Computed values

Task: estimate the r²SCAN result for monoclinic zirconium iron silicide (Zr₂FeSi₂) [C2/m, no. 12] (-1.5% uniaxial strain along [001], other dimensions held).
Answer: N(E) within ~0.2 eV of EF 0.468 states/eV per atom, strain energy per atom 3.403 meV per atom and uniaxial stress (tension positive) -4.722 GPa

Q: What does HSE06 give for tetragonal Co-Ag-Cu compound CoAg₂Cu₂ [I4/mmm, no. 139] (-1% biaxial strain in the (001) plane)?
A: The N(E) within ~0.2 eV of EF is 0.225 states/eV per atom, the degree of spin polarisation around EF is -7.24 % and the largest single-site spin moment (m_max) is 1.868 μ_B.

Task: estimate the r²SCAN result for monoclinic NbTe2 [C2/m] (-1% biaxial strain in the (100) plane).
Answer: N(E) within ~0.2 eV of EF 0.411 states/eV per atom

Task: estimate the LDA (VWN) result for AgMnF3 [Pm-3m].
Answer: N(E) within ~0.2 eV of EF 0.212 states/eV per atom, degree of spin polarisation around EF 70.21 % and largest single-site spin moment (m_max) 4.133 μ_B

Q: What does N12 give for rhombohedral Nb-Ni-Al compound Nb₂NiAl₃ [R-3m, no. 166]?
A: The N(E) within ~0.2 eV of EF is 0.628 states/eV per atom.

Q: What does r2SCAN+rVV10 give for monoclinic Ca-Pd-Ga compound Ca₂Pd₆Ga [C2/m, no. 12]?
A: The N(E) within ~0.2 eV of EF is 0.330 states/eV per atom.

Q: What does r²SCAN give for HgSe2 [Fm-3m]?
A: The N(E) within ~0.2 eV of EF is 0.824 states/eV per atom and the mean magnitude of the group velocity on the Fermi surface is 6.293 10⁵ m/s.

Q: What does rev-vdW-DF2 give for monteponite (CdO) (+1% biaxial strain in the (001) plane)?
A: The N(E) within ~0.2 eV of EF is 0.229 states/eV per atom, the mean magnitude of the group velocity on the Fermi surface is 2.159 10⁵ m/s, the strain energy per atom is 1.456 meV per atom and the average in-plane stress (tensile positive) is 1.839 GPa.

Task: estimate the BEEF-vdW result for RhSn2 [Fm-3m].
Answer: N(E) within ~0.2 eV of EF 0.391 states/eV per atom and mean magnitude of the group velocity on the Fermi surface 8.392 10⁵ m/s

Q: What does AM05 give for orthorhombic chromium carbide (Cr₃C₂) [Cmcm, no. 63]?
A: The N(E) within ~0.2 eV of EF is 0.713 states/eV per atom.

Task: estimate the r²SCAN result for orthorhombic thallium gallium aluminum antimonide (Tl₃GaAlSb₅) [Imm2, no. 44] (+1.6% biaxial strain in the (010) plane).
Answer: N(E) within ~0.2 eV of EF 0.053 states/eV per atom, strain energy per atom 4.147 meV per atom and average in-plane stress (tensile positive) 1.223 GPa

Task: estimate the PBEsol result for hexagonal manganese germanide (Mn₃Ge) [P6₃/mmc, no. 194] (at 16 GPa).
Answer: N(E) within ~0.2 eV of EF 1.331 states/eV per atom, degree of spin polarisation around EF 53.27 % and largest single-site spin moment (m_max) 1.292 μ_B
In experiments on Mn3Ge (hexagonal, breathing kagome, P63/mmc) at ambient pressure, the ordered moment is 2.2 μB (for Mn, 10 K, polarized neutron diffraction).

Task: estimate the PBEsol result for monoclinic Au₂Ni₂In₂BiSb [Pm, no. 6].
Answer: N(E) within ~0.2 eV of EF 0.519 states/eV per atom

Q: What does HSE06 give for orthorhombic Ba-Ca-Sn compound BaCa₂Sn [Cmcm, no. 63] (+1.6% biaxial strain in the (001) plane)?
A: The N(E) within ~0.2 eV of EF is 0.214 states/eV per atom, the strain energy per atom is 2.617 meV per atom and the average in-plane stress (tensile positive) is 0.616 GPa.

Q: What does MS-B86bl give for orthorhombic tantalum nickel silicide (TaNiSi₂) [Cmcm, no. 63] (remark: doubtful: it relaxed to a cell whose proportions differ from the given one's by over 8%)?
A: The N(E) within ~0.2 eV of EF is 0.430 states/eV per atom.

Q: What does PBEsol give for rhombohedral Fe-Ru-Mn-Ni compound Fe₂RuMn₃Ni₂ [R3m, no. 160] (remark: doubtful)?
A: The N(E) within ~0.2 eV of EF is 1.252 states/eV per atom, the degree of spin polarisation around EF is -8.35 % and the largest single-site spin moment (m_max) is 1.626 μ_B.